Within optB86b-vdW, cubic thorium oxide is found to have an aggregate shear modulus of 91.8 GPa, an isotropic modulus of elasticity E of 238 GPa, a Poisson coefficient ν in the isotropic approximation of 0.299, an elastic stiffness c11 of 360 GPa, an elastic stiffness c12 of 116 GPa and an elastic stiffness c13 of 116 GPa. Measurements on it find a shear modulus of 97.2 GPa (single crystal, 298 K, Voigt-Reuss-Hill average of ultrasonic single-crystal constants), a Young's modulus of 250 GPa (298 K), a Poisson's ratio of 0.28 (cubic), a C11 of 367 GPa (fluorite, single crystal) and a C12 of 106 GPa (cubic, single crystal, 298 K).

C15 CaAl2 (Fd-3m) was studied in AM05, where its aggregate shear modulus equals 45.3 GPa, its isotropic modulus of elasticity E equals 109 GPa, its Poisson coefficient ν in the isotropic approximation equals 0.203, its elastic stiffness c11 equals 122 GPa, its elastic stiffness c12 equals 30.6 GPa and its elastic stiffness c13 equals 30.6 GPa. When it is measured, the Young's modulus is 85.5 GPa (nanoindentation) and the C11 is 97 GPa.

TiN (titanium(III) nitride) was studied in r²SCAN+D3, where its aggregate shear modulus equals 209 GPa, its isotropic modulus of elasticity E equals 511 GPa, its Poisson coefficient ν in the isotropic approximation equals 0.222, its elastic stiffness c11 equals 651 GPa, its elastic stiffness c12 equals 134 GPa and its elastic stiffness c13 equals 134 GPa. When it is measured, the shear modulus is 173 GPa (Brillouin scattering), the Young's modulus is 440 GPa, the Poisson's ratio is 0.25, the C11 is 625 GPa (cubic) and the C12 is 165 GPa (cubic).

Within LAK, rock-salt AgCl (Fm-3m) is found to have an aggregate shear modulus of 9.12 GPa, an isotropic modulus of elasticity E of 25.7 GPa, a Poisson coefficient ν in the isotropic approximation of 0.407, an elastic stiffness c11 of 63.7 GPa, an elastic stiffness c12 of 37.5 GPa and an elastic stiffness c13 of 37.5 GPa. In experiments on it, the shear modulus is 8.03 GPa (isotropic average of measured elastic constants), the Young's modulus is 19.99 GPa (single crystal), the Poisson's ratio is 0.415 (rock salt, 293 K, Hill average of single-crystal constants, ultrasonic pulse), the C11 is 60 GPa (NaCl structure) and the C12 is 36.1 GPa (cubic, single crystal, 298 K).

zinc blende cadmium(II) sulfide was studied in r²SCAN0, where its aggregate shear modulus equals 18.2 GPa, its isotropic modulus of elasticity E equals 49.9 GPa, its Poisson coefficient ν in the isotropic approximation equals 0.370, its elastic stiffness c11 equals 77.2 GPa, its elastic stiffness c12 equals 57.3 GPa and its elastic stiffness c13 equals 57.3 GPa. As measured, CdS (P63mc) has a shear modulus of 15 GPa. As measured, CdS (hexagonal, P63mc) has a Young's modulus of 42 GPa (polycrystal, 293 K) and a Poisson's ratio of 0.38 (293 K, polycrystal average from single-crystal data).

zinc-blende AlP (F-43m) was studied in vdW-DF-cx, where its aggregate shear modulus equals 46.0 GPa, its isotropic modulus of elasticity E equals 117 GPa, its Poisson coefficient ν in the isotropic approximation equals 0.273, its elastic stiffness c11 equals 127 GPa, its elastic stiffness c12 equals 65.4 GPa and its elastic stiffness c13 equals 65.4 GPa.

rhombohedral dibismuth tritelluride was studied in PBEsol, where its aggregate shear modulus equals 21.5 GPa, its isotropic modulus of elasticity E equals 53.3 GPa, its Poisson coefficient ν in the isotropic approximation equals 0.237, its elastic stiffness c11 equals 72.3 GPa, its elastic stiffness c12 equals 18.4 GPa and its elastic stiffness c13 equals 23.1 GPa. In experiments on it, the shear modulus is 18 GPa (polycrystal, 300 K, resonant ultrasound), the Young's modulus is 32.4 GPa (single crystal, bulk, nanoindentation), the C11 is 68.47 GPa (single crystal, 300 K, sound velocity), the C12 is 21.8 GPa (280 K, ultrasound) and the C13 is 27.04 GPa (single crystal, 300 K, sound velocity).

Within revPBE, aragonite-type strontium carbonate is found to have an aggregate shear modulus of 25.9 GPa, an isotropic modulus of elasticity E of 66.3 GPa, a Poisson coefficient ν in the isotropic approximation of 0.279, an elastic stiffness c11 of 65.6 GPa, an elastic stiffness c12 of 23.9 GPa and an elastic stiffness c13 of 31.7 GPa. Experimentally, it has a shear modulus of 32 GPa (strontianite (aragonite type), single crystal, 298 K, aggregate from single-crystal stiffnesses, Brillouin spectroscopy).

Bi4Ge3O12 (bismuth orthogermanate) (I-43d, #220) was studied in SCAN, where its aggregate shear modulus equals 45.4 GPa, its isotropic modulus of elasticity E equals 109 GPa, its Poisson coefficient ν in the isotropic approximation equals 0.201, its elastic stiffness c11 equals 125 GPa, its elastic stiffness c12 equals 28.7 GPa and its elastic stiffness c13 equals 28.7 GPa. Measurements on it find a C11 of 115.8 GPa (single crystal, 298 K) and a C12 of 27 GPa (single crystal, 298 K).

Ir (iridium) was studied in PBE, where its aggregate shear modulus equals 221 GPa, its isotropic modulus of elasticity E equals 548 GPa, its Poisson coefficient ν in the isotropic approximation equals 0.239, its elastic stiffness c11 equals 586 GPa, its elastic stiffness c12 equals 232 GPa and its elastic stiffness c13 equals 232 GPa. As measured, it has a shear modulus of 209.86 GPa, a Young's modulus of 528 GPa, a Poisson's ratio of 0.26 (fcc, 293 K), a C11 of 580 GPa (single crystal, 300 K) and a C12 of 252 GPa (0 K).

Within BLYP, ReB4 (rhenium tetraboride) (P63/mmc, #194) is found to have an aggregate shear modulus of 195 GPa, an isotropic modulus of elasticity E of 476 GPa, a Poisson coefficient ν in the isotropic approximation of 0.220, an elastic stiffness c11 of 521 GPa, an elastic stiffness c12 of 101 GPa and an elastic stiffness c13 of 115 GPa.

chalcopyrite CGSe was studied in r²SCAN0, where its aggregate shear modulus equals 32.9 GPa, its isotropic modulus of elasticity E equals 85.6 GPa, its Poisson coefficient ν in the isotropic approximation equals 0.299, its elastic stiffness c11 equals 97.6 GPa, its elastic stiffness c12 equals 55.4 GPa and its elastic stiffness c13 equals 57.9 GPa.

Within vdW-DF3-opt2, delta-molybdenum mononitride (P63mc, #186) is found to have an aggregate shear modulus of 220 GPa, an isotropic modulus of elasticity E of 546 GPa, a Poisson coefficient ν in the isotropic approximation of 0.241, an elastic stiffness c11 of 559 GPa, an elastic stiffness c12 of 200 GPa and an elastic stiffness c13 of 233 GPa. In the lab, it shows a shear modulus of 190 GPa (ultrasonic sound velocities).

cubic BaF2 (Fm-3m) was studied in rVV10, where its aggregate shear modulus equals 24.6 GPa, its isotropic modulus of elasticity E equals 65.0 GPa, its Poisson coefficient ν in the isotropic approximation equals 0.324, its elastic stiffness c11 equals 93.1 GPa, its elastic stiffness c12 equals 45.6 GPa and its elastic stiffness c13 equals 45.6 GPa. Measurements on it find a shear modulus of 25.5 GPa (298 K, Hill average of single-crystal elastic constants, ultrasonic), a Young's modulus of 65.6 GPa (295 K, Hill average of single-crystal elastic constants), a Poisson's ratio of 0.31 (fluorite), a C11 of 89.1 GPa (single crystal, 300 K, adiabatic) and a C12 of 41.57 GPa (single crystal, 298 K).

Within BLYP, Ca4Al6WO16 (I-43m, #217) is found to have an aggregate shear modulus of 35.7 GPa, an isotropic modulus of elasticity E of 93.2 GPa, a Poisson coefficient ν in the isotropic approximation of 0.306, an elastic stiffness c11 of 107 GPa, an elastic stiffness c12 of 66.7 GPa and an elastic stiffness c13 of 66.7 GPa.

LiN3 (lithium azide) (C2/m, #12) was studied in MS2, where its aggregate shear modulus equals 13.9 GPa, its isotropic modulus of elasticity E equals 36.5 GPa, its Poisson coefficient ν in the isotropic approximation equals 0.316, its elastic stiffness c11 equals 63.1 GPa, its elastic stiffness c12 equals 16.6 GPa and its elastic stiffness c13 equals 6.4 GPa.

α-tin(II) selenide (Pnma, #62) was studied in LDA, where its aggregate shear modulus equals 24.4 GPa, its isotropic modulus of elasticity E equals 61.0 GPa, its Poisson coefficient ν in the isotropic approximation equals 0.253, its elastic stiffness c11 equals 81.4 GPa, its elastic stiffness c12 equals 17.7 GPa and its elastic stiffness c13 equals 21.9 GPa. Experimentally, SnSe (Pnma) has a shear modulus of 16 GPa (α), a Young's modulus of 39 GPa (α) and a Poisson's ratio of 0.37 (ultrasonic pulse echo).

Within PBE0, α-elemental tin is found to have an aggregate shear modulus of 29.2 GPa, an isotropic modulus of elasticity E of 72.0 GPa, a Poisson coefficient ν in the isotropic approximation of 0.233, an elastic stiffness c11 of 72.3 GPa, an elastic stiffness c12 of 31.3 GPa and an elastic stiffness c13 of 31.3 GPa. Measurements on Sn (Fd-3m) find a C11 of 69 GPa (cubic, single crystal) and a C12 of 29.3 GPa (gray tin). Measurements on Sn (I41/amd) find a Poisson's ratio of 0.33 (293 K, annealed). Measurements on Sn (body-centred tetragonal, I41/amd) find a shear modulus of 19 GPa. Measurements on Sn (β (tetragonal), I41/amd) find a Young's modulus of 44 GPa.

Within BEEF-vdW, eta′-Cu6Sn5 is found to have an aggregate shear modulus of 31.7 GPa, an isotropic modulus of elasticity E of 82.7 GPa, a Poisson coefficient ν in the isotropic approximation of 0.303, an elastic stiffness c11 of 119 GPa, an elastic stiffness c12 of 48.0 GPa and an elastic stiffness c13 of 45.8 GPa. As measured, it has a shear modulus of 32.68 GPa (293 K, from Young's modulus and Poisson's ratio measured in compression), a Young's modulus of 85.56 GPa (293 K, static compression test) and a Poisson's ratio of 0.31 (ultrasonic pulse-echo).

tetragonal CsPb2Br5 (I4/mcm, #140) was studied in PBE+D3, where its aggregate shear modulus equals 9.61 GPa, its isotropic modulus of elasticity E equals 24.0 GPa, its Poisson coefficient ν in the isotropic approximation equals 0.250, its elastic stiffness c11 equals 34.6 GPa, its elastic stiffness c12 equals 20.5 GPa and its elastic stiffness c13 equals 8.6 GPa.

Within HSE06+D3, CsCl-type caesium bromide (Pm-3m, #221) is found to have an aggregate shear modulus of 10.8 GPa, an isotropic modulus of elasticity E of 26.7 GPa, a Poisson coefficient ν in the isotropic approximation of 0.239, an elastic stiffness c11 of 32.7 GPa, an elastic stiffness c12 of 9.2 GPa and an elastic stiffness c13 of 9.2 GPa. Experimentally, it has a shear modulus of 8.8 GPa (cubic, 293 K, polycrystal average from single-crystal data), a Young's modulus of 22 GPa, a Poisson's ratio of 0.27 (isotropic value compiled from measured elastic data), a C11 of 31 GPa (CsCl structure, single crystal, 298 K, adiabatic, ultrasonic) and a C12 of 8.3 GPa (CsCl structure, 298 K, adiabatic).

Within LAK, RbCaF3 (rubidium calcium trifluoride) (Pm-3m, #221) is found to have an aggregate shear modulus of 30.6 GPa, an isotropic modulus of elasticity E of 78.4 GPa, a Poisson coefficient ν in the isotropic approximation of 0.281, an elastic stiffness c11 of 132 GPa, an elastic stiffness c12 of 23.7 GPa and an elastic stiffness c13 of 23.7 GPa. When it is measured, the shear modulus is 27.28 GPa (perovskite, 298 K, Hill average of measured single-crystal constants, ultrasonic pulse) and the Poisson's ratio is 0.27 (cubic perovskite, 298 K, Hill average of measured single-crystal elastic constants, ultrasonic pulse).

Within AM05, half-Heusler hafnium nickel stannide is found to have an aggregate shear modulus of 85.1 GPa, an isotropic modulus of elasticity E of 212 GPa, a Poisson coefficient ν in the isotropic approximation of 0.248, an elastic stiffness c11 of 267 GPa, an elastic stiffness c12 of 77.6 GPa and an elastic stiffness c13 of 77.6 GPa. In experiments on it, the shear modulus is 65.9 GPa (half-Heusler, isotropic polycrystal, printed as c44, RUS), the Young's modulus is 161.1 GPa (half-Heusler, polycrystal, RUS) and the Poisson's ratio is 0.223 (half-Heusler, polycrystal, hot-pressed).

Within PBE, fluorite CdF2 (Fm-3m) is found to have an aggregate shear modulus of 26.5 GPa, an isotropic modulus of elasticity E of 72.5 GPa, a Poisson coefficient ν in the isotropic approximation of 0.371, an elastic stiffness c11 of 164 GPa, an elastic stiffness c12 of 58.4 GPa and an elastic stiffness c13 of 58.4 GPa. In experiments on it, the shear modulus is 33.01 GPa (fluorite, 295 K, Hill average of single-crystal constants, ultrasonic pulse), the Poisson's ratio is 0.358 (fluorite, 295 K, Hill average of single-crystal constants, ultrasonic pulse), the C11 is 182.7 GPa (fluorite, single crystal, 300 K, ultrasonic) and the C12 is 68 GPa (fluorite, single crystal, 300 K, ultrasonic).